Simulation summary

NbAs2 in C2/m, +3% biaxial strain in the (100) plane / r2SCAN / volume 19 Å³/atom [lab value: unstrained NbAs2 (C2/m): volume 18.01 Å³/atom (295 K, diffraction)]
CaSn₂ in #63 / HSE06 / volume 28 Å³/atom
Zr2Ni2Sn in Cmmm, -0.75% biaxial strain in the (010) plane / r²SCAN+SOC / volume 17 Å³/atom [lab value: unstrained Zr2Ni2Sn (P4/mbm): volume 17.05 Å³/atom (diffraction)]
VFeCoGa in #216, ε_biax = +0.8% in the (001) plane / SevenNet-0 (machine-learned potential) / volume 12 Å³/atom
wurtzite cadmium telluride in #186, +1% strain applied along the [0001] axis / optB88-vdW / volume 37 Å³/atom [lab value: unstrained CdTe (F-43m): volume 34.01 Å³/atom (diffraction)]
ordered Mg₀.₅Hg₀.₅O in #166 / PBEsol+D3(BJ) / volume 13 Å³/atom
silica (SiO₂) in #141 / PBEsol / volume 9 Å³/atom [lab value: SiO2 (P3221): volume 12.56 Å³/atom (diffraction)]
SbRh3 in Pm-3m, -2.4% biaxial strain in the (001) plane / HISS / volume 14 Å³/atom
TlMgZnBO₃Br₂ in #146 / mBEEF / volume 24 Å³/atom
InAl₃P₂Sb₂ in #115 / HSE06 / volume 26 Å³/atom
Zr₂TiGa in #123 / r2SCAN / volume 19 Å³/atom
SnZn₄Te₅ in #44 / r2SCAN / volume 31 Å³/atom
Mg₄Zn₄Se₃S₅ in #1 / HSE06 / volume 23 Å³/atom
Pt₂Pd₂Mg in #71 / PBEsol (remark: doubtful: it relaxed to a cell whose proportions differ from the given one's by over 8%) / volume 15 Å³/atom
RhZn₂In in #119 / SCAN / volume 15 Å³/atom
zinc-blende SiGe in F-43m, +0.75% uniaxial strain along [110] / mBEEF / volume 21 Å³/atom
NiAs-type niobium monosulfide, +2% strain applied along the [11̄00] axis / HSE06 / volume 15 Å³/atom [lab value: unstrained NbS (P63/mmc): volume 15.42 Å³/atom (diffraction)]
Cd₂ZnSe₃ in #119, under 6 GPa / vdW-DF3-opt1 / volume 24 Å³/atom
Heusler NbNi₂Ga / r²SCAN+rVV10 / volume 13 Å³/atom
LiCdBiF₆ in #143 / PBEsol / volume 12 Å³/atom
LaTi5Al4 in P4/mmm / PBEsol / volume 17 Å³/atom
Sc₄Au₆CuAg in #107 / PBEsol / volume 17 Å³/atom
ordered Mg₀.₅Cd₀.₅Se in #122 / HISS+SOC / volume 27 Å³/atom
YPb₂NbO₆ in #12 / r2SCAN / volume 14 Å³/atom
Pb₂CdSnSe₄ in #10 / PET-OMAD-S (machine-learned potential) / volume 26 Å³/atom
La₄NiPt₃Si₄ in #5 / PBEsol / volume 21 Å³/atom
KGaTe2 in I-42d / r2SCAN / volume 36 Å³/atom
Rb₂PdO₂ in #71 / TM / volume 18 Å³/atom
LiScAuAl in #216 / mBEEF / volume 16 Å³/atom
Au2CdSiTe4 in I-42m / r2SCAN / volume 31 Å³/atom
CsRbCa₂P₂ in #99 / MS0 / volume 34 Å³/atom
Ti₄Fe in #87, under 12 GPa / HSE06 / volume 14 Å³/atom